Computed values

Crystal; Symmetry; Case; measured; Theory; Result
RbCuMnTe2; Imm2; -; -; hybrid DFT (HSE06); "calculated widest gap near the Fermi level 2.515 eV; calculated gap between filled and empty levels 2.515 eV; largest spin moment on one atom 4.347 μB"
RuAl2; I4/mmm; Sb substituting for Al, 1 in 32; undoped RuAl2 (Fddd): band gap 0.3 eV (polycrystal, 95% dense, Arrhenius fit of resistivity above 500 K); hybrid DFT (HSE06); "calculated widest gap near the Fermi level 0.395 eV; calculated gap between filled and empty levels 0.000 eV"
Pb5S2Se3; Immm; -; -; r²SCAN+rVV10; "calculated widest gap near the Fermi level 0.560 eV; calculated gap between filled and empty levels 0.560 eV"
delafossite ScCuO2; R-3m; substitutional Au impurity at the Cu site, 25% Au-doped; undoped ScCuO2 (3-layer polytype, R-3m): optical gap 3.88 eV (powder, UV-vis absorption spectra); GLLB-SC; "calculated widest gap near the Fermi level 4.191 eV; calculated gap between filled and empty levels 4.191 eV"
TlHCl2; P2_1/m; substitutional In impurity at the Tl site, site fraction 1/8; -; rVV10; "calculated widest gap near the Fermi level 2.954 eV; calculated gap between filled and empty levels 2.954 eV"
Sc3NO3; P21/m; C substituting for N, 1 in 4; -; hybrid DFT (HSE06); "calculated widest gap near the Fermi level 1.212 eV; calculated gap between filled and empty levels 1.212 eV; net spin moment of the cell 1 μB; largest spin moment on one atom 0.517 μB"
Hg3ZnS2Se2; Cmm2; neutral antisite Hg on the Zn sublattice, supercell of 32 atoms; -; r²SCANh; "calculated widest gap near the Fermi level 0.500 eV; calculated gap between filled and empty levels 0.500 eV"
Cu3NbSe3Te; R3m; neutral missing Se atom, supercell of 32 atoms; -; hybrid DFT (HSE06); "calculated widest gap near the Fermi level 1.719 eV; calculated gap between filled and empty levels 1.719 eV"